Simulation summary

- SiSn in Imm2: SevenNet-0 (machine-learned potential) energy of formation 0.16 eV per atom
- W2S3Se in P3m1, at 1.5 GPa: GFN1-xTB (tight binding) volume 17.0 Å³ per atom
- Pt: DFT (PBE) (remark: doubtful) bulk modulus 246 GPa [measured: bulk modulus = 277 GPa (isothermal)]
- wurtzite AlN in P63mc: r2SCAN+SOC volume 10.4 Å³ per atom [measured: volume = 10.43 Å³/atom (diffraction)]
- zinc-blende InP in F-43m, -2.25% uniaxial strain along [110], other dimensions held: optB88-vdW calculated smallest direct gap 0.290 eV [measured: unstrained InP (F-43m): band gap = 1.41 eV]
- ordered Hg0.125Zn0.875Te in Pm, #6: DFT (LDA) calculated smallest direct gap 0.728 eV
- h-BN in P63/mmc, #194, -1.5% biaxial strain in (0001), no Poisson relaxation: rev-vdW-DF2 calculated band gap 3.62 eV [measured: unstrained BN (hexagonal, P63/mmc): band gap = 5.95 eV]
- K2Au3 in Immm, #71, +3.6% biaxial strain in (001), no Poisson relaxation: DFT (PBEsol) density of states within about 0.2 eV of the Fermi level 0.213 states/eV per atom, energy relative to the unstrained cell 26.54 meV/atom, mean in-plane stress, positive in tension 4.312 GPa